At the r2SCAN+rVV10 level, strontium magnesium arsenide (Sr₂MgAs₂) (space group Ibam) shows a mean atomic volume of 28.2 Å^3/atom.
At the r2SCAN+rVV10 level, ZrGeTe₃Se (space group Cmc2₁) shows a mean atomic volume of 29.0 Å^3/atom.
According to r2SCAN+rVV10, C₂₁H₁₄N₂O₃ (space group P2₁) has a mean atomic volume of 9.8 Å^3/atom.
At the r2SCAN level, La₂Mg₂Ag₉In intermetallic (space group C222) shows a mean atomic volume of 20.7 Å^3/atom.
According to r2SCAN, Pd₃Au₃Ga₂ intermetallic (space group P6̄2m) has a mean atomic volume of 15.8 Å^3/atom.
At the r2SCAN level, calcium magnesium silicide (CaMg₆Si₂) (space group P4/mmm) shows a mean atomic volume of 21.9 Å^3/atom.
At the r2SCAN+rVV10 level, rock-salt SnSb (space group Fm3̄m) shows a mean atomic volume of 28.4 Å^3/atom. Experiment gives it a volume of 28.79 Å³/atom (diffraction).
At the r2SCAN level, niobium gallium antimonide (Nb₅Ga₂Sb) (space group I4/mcm) shows a mean atomic volume of 17.7 Å^3/atom.
At the r2SCAN+U+rVV10 level, Tl2VBr2Cl4 (space group C2/m) shows a mean atomic volume of 26.6 Å^3/atom.
At the r2SCAN level, Zr₅Si₂Bi (space group I4/mcm) shows a mean atomic volume of 20.7 Å^3/atom.
According to r2SCAN+U+rVV10, Ti₂I₃Cl₃ (space group Amm2) has a mean atomic volume of 31.8 Å^3/atom.
According to r2SCAN, Ca₂Zn₅Ga₃ intermetallic (space group Ibam) has a mean atomic volume of 18.7 Å^3/atom.
According to r2SCAN, Pb4Gd3BiO14 (space group R-3m) has a mean atomic volume of 14.3 Å^3/atom.
According to r2SCAN, Hf₃Fe₂Au intermetallic (space group P4/mmm) has a mean atomic volume of 17.1 Å^3/atom.
According to r2SCAN, Au₆SnBi intermetallic (space group Pmm2) has a mean atomic volume of 20.4 Å^3/atom.
According to r2SCAN+rVV10, C₁₇H₁₆N₄S (space group P1̄) has a mean atomic volume of 9.6 Å^3/atom.
At the r2SCAN level, Eu₂TlIn₃ intermetallic (space group P3m1) shows a mean atomic volume of 28.6 Å^3/atom.
At the r2SCAN level, Fe4CuAl5 (space group P4/mmm) shows a mean atomic volume of 12.4 Å^3/atom.
According to r2SCAN, Mn₄Se₂S₃ (space group C2/m) has a mean atomic volume of 18.9 Å^3/atom.
According to r2SCAN+U, copper iron fluoride (CuFeF₆) (space group Fm3̄m) has a mean atomic volume of 13.6 Å^3/atom.
According to r2SCAN, Ag2GaAl3 (space group P63/mmc) has a mean atomic volume of 16.5 Å^3/atom.
According to r2SCAN, Rb₃GeF₇ (space group R3̄m) has a mean atomic volume of 18.4 Å^3/atom.
According to r2SCAN, MgAl2B28 (space group Cm) has a mean atomic volume of 7.8 Å^3/atom.
At the r2SCAN+rVV10 level, Cs₂TcBr₂Cl₄ (space group C2/m) shows a mean atomic volume of 30.3 Å^3/atom.
At the r2SCAN level, Ca2GaIrO6 (space group C2/m) shows a mean atomic volume of 11.3 Å^3/atom.
At the r2SCAN level, NbZnGa₂ intermetallic (space group I4̄m2) shows a mean atomic volume of 15.6 Å^3/atom.
At the r2SCAN+rVV10 level, C₁₀H₆N₄O₅Zn (space group P1̄) shows a mean atomic volume of 9.2 Å^3/atom.
According to r2SCAN+rVV10, Cs₃H₂Br (space group P3̄m1) has a mean atomic volume of 36.2 Å^3/atom.
According to r2SCAN, ScPtAu2 (space group P4mm) has a mean atomic volume of 17.6 Å^3/atom.
At the r2SCAN+rVV10 level, C₆H₄BrNO₂Pb (space group C2/c) shows a mean atomic volume of 12.8 Å^3/atom. In experiments on C6H4BrNO2Pb (C2/c), the volume is 13.16 Å³/atom (296 K, diffraction).
According to r2SCAN, LaNi₄Sn intermetallic (space group Cmmm) has a mean atomic volume of 15.8 Å^3/atom.
At the r2SCAN level, yttrium nickel boride (Y₃Ni₁₃B₂) (space group P6/mmm) shows a mean atomic volume of 12.5 Å^3/atom.